DFT results

When Fe<sub>4</sub>LaSr<sub>3</sub>C<sub>4</sub> (space group I4mm, No. 107) is calculated with MACE-MPA-0 (machine-learned potential), the mean atomic volume is 18 Å³/atom.
When CdGaAsSe (space group R3m) is calculated with HISS+SOC, the mean atomic volume is 25 Å³/atom.
When alpha-cristobalite silica ((110) in-plane biaxial strain of +1%) is calculated with Tersoff (force field), the mean atomic volume is 15 Å³/atom. As measured, unstrained SiO2 (P41212) has a volume of 14.27 Å³/atom (diffraction).
When Pt<sub>4</sub>AlTa (space group F-43m, No. 216) is calculated with EAM (force field), the mean atomic volume is 17 Å³/atom.
We ran DFT (PBEsol) on CuCaSrBa<sub>2</sub> (space group P4/mmm, No. 123) and found that its mean atomic volume is 45 Å³/atom.
When InCu<sub>4</sub>Mn (space group F-43m, No. 216) (uniaxial strain ε = +2% along [110]) is calculated with PET-OMat-S (machine-learned potential), the mean atomic volume is 14 Å³/atom.
When RhLa<sub>2</sub>CaSr (space group P4/mmm, No. 123) is calculated with DFT (PBEsol), the mean atomic volume is 36 Å³/atom.
We ran MACE-MPA-0 (machine-learned potential) on LiC<sub>2</sub>S<sub>2</sub> (space group C2/m, No. 12) and found that its mean atomic volume is 20 Å³/atom.